With HSE06@PBE, we obtain for Al5As2PSb2 (C2) a theoretical energy band gap of 1.83 eV.
With r²SCANh, we obtain for Li2TaNbO6 (R3) a theoretical energy band gap of 4.74 eV.
Calculations on beta-Sn(001) (I41/amd) (6.5 Å thick film) with PBE yield a theoretical energy band gap of 0.00 eV. As measured, bulk Sn (I41/amd) has a band gap of 0 eV (a metal, no gap).
With HSE06, we obtain for a 2D sheet of BiPTa2O4S4 (Cm) (1-layer) a theoretical energy band gap of 3.26 eV.
With PBEsol, we obtain for a thin film exposing the (111) face of CoSi2 (thickness t ≈ 12 Å) a theoretical energy band gap of 0.00 eV.
With HSE06@PBE, we obtain for InAl2P2As (P3m1) a theoretical energy band gap of 2.05 eV.
With HSE06@PBE, we obtain for InGaO3 (R-3) a theoretical energy band gap of 3.35 eV. Experimentally, InGaO3 (β-Ga2O3 type, C2/m) has a band gap of 3.3 eV (approximate).
Calculations on ordered Cd0.75Zn0.25Se (P3m1) with PBEsol yield a theoretical energy band gap of 0.53 eV.